Simulation summary

formula	symmetry	case	method	remark	result	experimental value
2H-WSe2	-	(0001) plane strained biaxially by -2%	PET-OMAD-S+D3(BJ) (machine-learned potential)	-	volume per atom 18.3 Å3/atom	unstrained WSe2 (P63/mmc): volume = 20.26 Å³/atom (diffraction)
Ga1 Lu3 O6	R3	-	SevenNet-l3i5 (machine-learned potential)	-	E_f -3.16 eV per atom	-
As1 B1 Co3 O7	Cm	-	PBE+U	-	volume per atom 11.8 Å3/atom	-
Nb1 W1	Pm-3m	-	r²SCAN	-	density of electronic states g(E) within roughly 0.2 eV on either side of the Fermi level 0.609 states/eV per atom; avg. Fermi velocity v_F 7.884 10⁵ m/s	-
Ag2 La1 Mg1	Fm-3m	-	PET-OMat-S (machine-learned potential)	without LO-TO splitting	ω_max(Γ) 162 1/cm	-
Al1 Ga1 N3 Y1	P3m1	fixed InGaAlN3 cell	GW (G0W0 from LDA)	-	calculated VBM–CBM gap 2.83 eV	-
Sn3Si5	Pm	-	GFN1-xTB (tight binding)	-	elastic-constant Debye temperature T_D 302.1 K	-
K1 Li1 Nb2 O6	R3m	(0001) plane strained biaxially by -1.6%	r²SCAN	doubtful	hole effective mass m_h* harmonically averaged over directions 2.018 m₀	-
HfSi4C5	I-4m2	-	GFN1-xTB (tight binding)	doubtful: the cell is unstable against strain in DFT	Hill shear modulus 58.11 GPa; VRH Young's modulus 156.8 GPa; elastic stiffness c11 351.5 GPa; elastic stiffness c12 58.72 GPa; elastic stiffness c13 122.4 GPa; elastic stiffness c33 256.2 GPa	-
Zr2N2S	P63/mmc	+3% uniaxial strain along [1-100]	r²SCAN	-	lowest zone-centre optic mode frequency (negative when imaginary) 64.37 1/cm; mean high-frequency relative permittivity 8.562; directionally averaged long-wavelength refractive index 2.926	-
AlBNAs	P-6m2	-	PBE+D3(BJ)	-	lowest zone-centre optic mode frequency (negative when imaginary) -107.4 1/cm	-
Cd1 Se1	P63mc	-	GGA-PBEsol	-	electron band mass 0.05 m₀	Cd1 Se1 (phase not stated): electron mass = 0.13 m_e (4 K)